Computed values

Formula  Symmetry  experiment  Theory  Compression modulus [GPa]
ordered NiGe0.5Si0.5  Pmc21, No. 26  -  PET-OMat-S (machine-learned potential)  148
AlInSe3  R32, No. 155  -  PET-MAD-S 1.6 (machine-learned potential)  74
Ta2Mo2CN3  P3m1  -  PET-OMAD-S (machine-learned potential)  325
ScAlO3  R3c  ScAlO3 (Pnma): bulk modulus 218 GPa (isothermal equation of state from diffraction to 5.2 GPa)  DFT (LDA)  201
Ni  Fm-3m, No. 225  bulk modulus 186 GPa (isothermal)  DFT (PBE)  196
Sn5ZnO6  Pm  -  PBE+D3(BJ)  36
WMoSe2Te2  P-6m2  -  rev-vdW-DF2  46
WMoCr2N4  Fmm2, No. 42  -  PET-OMat-S (machine-learned potential)  334
VTiTa2O8  Cm, No. 8  -  SevenNet-l3i5 (machine-learned potential)  154
LiPSe2  Cc  -  PET-MAD-S 1.6 (machine-learned potential)  21
rock-salt AlAs  -  AlAs (F-43m): bulk modulus 75.3 GPa  RPBE  77
SnSi3Ge2N8  Pm  -  PET-OMat-S+D3(BJ) (machine-learned potential)  150